Calculated properties

Within PBE+U, NdVO4 (space group I41/amd) (remark: the highest of several in any direction) is found to have a long-wavelength LO phonon frequency ωLO of 916 cm^-1.
Au1 Se1 (space group C2/m) was studied in HSEsol, where its calculated bandgap equals 0.32 eV. When it is measured, the band gap is 0.7 eV (β, bulk).
Within r2SCAN+rVV10, Ag1 As1 Se2 (space group R-3m) is found to have a cell length a of 3.877 Å and a lattice constant c of 19.455 Å. Measurements on it find a = 3.915, c = 20.376 Å (diffraction).
fluorite CdF₂ was studied in LDA, where its ion-clamped dielectric constant equals 2.94. When it is measured, the electronic permittivity is 2.4.
tolbachite (CuCl₂) (space group C2/m) was studied in revTPSS (remark: it relaxed far from the starting structure; in its own antiferromagnetic order), where its magnetic moment per atom equals 0.00 μ_B/atom.
Within optB88-vdW, Ge2 Mn1 Na2 Se6 (space group I4/mcm) is found to have a ΔEf of -0.58 eV atom⁻¹.
pyrite-type MnSe2 (space group Pa-3) (on the r2SCAN structure) was studied in HLE17, where its calculated Eg (direct) equals 1.40 eV.
Ba1 F4 Zn1 (space group Cmc2₁) was studied in BLYP (remark: of the electrons alone, at long wavelengths), where its refractive index (RI) equals 1.56 and its n_max − n_min equals 0.0380. When it is measured, the refractive index is 1.49 (at 1060 nm, least principal value).
Ce1 Si1 (space group Pnma) was studied in SCAN, where its μ_spin(Ce) equals 1.06 μB.
Within rVV10, ilmenite FeTiO3 (space group R-3) is found to have a ΔEf of -2.39 eV atom⁻¹. When it is measured, the formation enthalpy is -1233.3 kJ/mol, or -2.5564 eV/atom (ilmenite, 298 K).
Within revPBE+D3, Heusler Ru₂TiSn (space group Fm-3m) is found to have a cell length a of 6.198 Å.
hexagonal Fe₂P was studied in vdW-DF3-opt2, where its μ_spin(Fe) equals 1.77 μB. As measured, it has an ordered moment of 0.92 μB (single crystal, for Fe, 77 K, polarized neutron diffraction at liquid-nitrogen temperature).
tetragonal BiOCl was studied in PBE0 (remark: the highest polar mode's), where its zone-center TO phonon frequency equals 508 cm^-1.
alpha-BeH2 (space group Ibam) was studied in PET-OMATPES (a learned potential that was trained on r2SCAN), at its own relaxed structure and not DFT's, where its mean atomic volume equals 7.9 A^3/atom. As measured, BeH2 (Ibam) has a volume of 8.09 Å³/atom (diffraction).
Within PBE, rock-salt CsH (space group Fm-3m) is found to have a cell length a of 6.434 Å. In experiments on it, a = 6.39 Å (rock salt).
klockmannite CuSe (space group P6₃/mmc) was studied in vdW-DF-cx, where its cell length a equals 3.985 Å and its lattice constant c equals 17.244 Å. In experiments on it, a = 3.93, c = 17.22 Å (klockmannite).